Calculated properties

## monoclinic Pt₅Au₃Al intermetallic (C2/m)
RPBE results
remark: on (001)
PZC (RPBE): 0.46 V
areal double-layer capacitance Cdl from DFT-RPBE: 13.7 μF/cm²

## Zr4C3 (C2/m)
r²SCAN results
ΔEf: -0.82 eV/atom

## tetragonal Ti₆TaZn₃Ga₁₈ intermetallic (P4mm)
r²SCAN results
calculated bandgap: 0.00 eV

## orthorhombic K₂SnCl₄·H₂O (Pnma)
r2SCAN+rVV10 results
ρ: 2.70 g cm⁻³
energy relative to competing phases: 34 meV per atom
E_coh: 3.40 eV/atom

## cubic strontium hafnium oxide (Sr₆HfO₈) (Fm3̄m)
SCAN results
ρ: 5.37 g cm⁻³

## rhombohedral cesium potassium tin oxide (CsKSn₂O₃) (R3̄m)
r2SCAN+rVV10 results
ρ: 4.68 g cm⁻³
energy relative to competing phases: 42 meV per atom
E_coh: 4.05 eV/atom

## MgBe2Al2N4 (P-3m1)
r²SCAN results
calculated bandgap: 3.40 eV

## Si9O4N7 (P21)
HSE06 results
calculated bandgap: 2.18 eV

## cubic Na₃SeF(310) slab (Pm3̄m)
r²SCAN results
surface energy: 0.52 J m⁻²

## tetragonal Nb₅Ge₃, Oᵢ
MS2 results
O-induced change in net cell magnetic moment (one atom added): 0.00 Bohr magnetons

## antiperovskite Mg₃AsN (Pm3̄m)
r2SCAN+rVV10 results
magnetization M: 0.00 μB per atom

## tetragonal barium gold oxide (BaAu₂O₂) (I4₁/amd)
r²SCAN results
ρ: 9.77 g cm⁻³
energy relative to competing phases: 77 meV per atom
E_coh: 4.18 eV/atom

## trigonal tantalum vanadium carbide (TaVC) (P3m1)
r²SCAN results
shear modulus of elasticity: 125 GPa
Young's modulus of elasticity: 322 GPa

## orthorhombic indium aluminum phosphide (InAl₂P₃) (Cmc2₁)
r²SCAN results
shear modulus of elasticity: 44 GPa
Young's modulus of elasticity: 113 GPa

## rhombohedral copper cobalt aluminum oxide (CuCoAl₂O₆) (R3)
r2SCAN+U results
ρ: 5.16 g cm⁻³
energy relative to competing phases: 84 meV per atom

## tetragonal TiNb₃Al₈ intermetallic (P4/mmm)
r²SCAN results
bulk modulus: 134 GPa

## TcSi (Pm-3m)
r²SCAN results
bulk modulus: 268 GPa

## La2W2O9 (P-1)
r²SCAN results
cell volume per atom: 13.5 A^3/atom
lab value: volume 13.37 Å³/atom (293 K, diffraction)

## orthorhombic Y₂Cu₅Be₂Al₃ intermetallic (Pmmn)
r²SCAN results
average energy of a set of vacancies: 1.74 eV

## trigonal calcium bismuth oxide (CaBi₂O₆) (P3̄1m)
r2SCAN+rVV10 results
magnetization M: 0.00 μB per atom

## triclinic aluminum fluoride (AlF₃) (P1̄)
r²SCAN results
magnetization M: 0.00 μB per atom

## GaAlO3 (R3c), (0001) surface
r²SCAN results
surface energy: 1.67 J m⁻²

## rhombohedral Hf₃WMo(PO₄)₆ (R3)
r2SCANh results
cell volume per atom: 13.7 A^3/atom

## LiF (P63/mmc)
r²SCAN results
calculated lowest direct bandgap: 8.53 eV
lab value: LiF (Fm-3m): band gap 13.7 eV (single crystal, optical absorption)

## cubic lithium tantalum telluride (Li₃TaTe₄) (I4̄3m)
r²SCAN results
magnetization M: 0.00 μB per atom

## monoclinic platinum rhodium oxide (PtRhO₄) (P2/m), (101) surface plane
r²SCAN results
surface energy: 1.44 J m⁻²

## orthorhombic tin sulfide (SnS) (Ama2)
r2SCAN+rVV10 results
ρ: 5.13 g cm⁻³
E_coh: 3.77 eV/atom
lab value: SnS (Pnma): cohesive energy 682 kJ/mol (heats of formation); SnS (orthorhombic, Pnma): density 5.22 g/cm³ (298 K)

## orthorhombic BaGeN₂ (Cmce), V_Ge⁰, in the germanium-rich limit
r²SCAN results
E_f: 4.40 eV

## FeTi3O8 (Immm)
r2SCAN+U results
magnetization M: 0.00 μB per atom

## orthorhombic lutetium bismuth oxide (LuBi₃O₆) (C222)
r2SCAN+U results
cell volume per atom: 16.7 A^3/atom

## orthorhombic Ni₃Ga₂GeSi₃(010) slab (Pmmn), nonmagnetic calculation
r²SCAN results
surface energy: 1.38 J m⁻²

## triclinic tantalum rhenium silicide (Ta₄₈ReSi₁₅) (P1), Re at infinite dilution
r²SCAN results
remark: with the Re on Ta
dopant solution energy: 0.01 eV
dissolution energy per dopant atom at saturation: 1.04 eV
dopant relaxation volume: -4.4 Å³
solute-vacancy binding energy: 0.17 eV